LaScNi2C4 [C2/m] by DFT-r2SCAN -> V/N 12.2 Å^3/atom
Sc3Au4Al2 [Amm2] by DFT-r2SCAN -> V/N 18.5 Å^3/atom
Nb4TcSi [P4/mcc] by DFT-r2SCAN -> V/N 17.0 Å^3/atom
MgMn3Fe8O16 [R3m] by r²SCAN+U -> V/N 10.9 Å^3/atom
Li5Ir2Ga2 [P-3m1] by DFT-r2SCAN -> V/N 14.4 Å^3/atom
Na2SnN2 [P-3m1] by r²SCAN+rVV10 -> V/N 16.2 Å^3/atom
Mn2NiAuSb2 [R3m] by DFT-r2SCAN -> V/N 19.5 Å^3/atom
KBaCoF6 [F-43m] by r²SCAN+U -> V/N 14.3 Å^3/atom
HfMnRh2 [Fm-3m] by DFT-PBEsol -> V/N 15.2 Å^3/atom
LuTaO4 [P21] by DFT-HSE06 -> V/N 11.2 Å^3/atom [experimental value: LuTaO4 (P2/c): volume = 11.92 Å³/atom (diffraction)]
KSbS3 [C2/c] by r²SCAN+rVV10 -> V/N 29.8 Å^3/atom
cotunnite-type PbBr2 [Pnma] by r²SCAN+rVV10 -> V/N 30.2 Å^3/atom [experimental value: volume = 30.32 Å³/atom (diffraction)]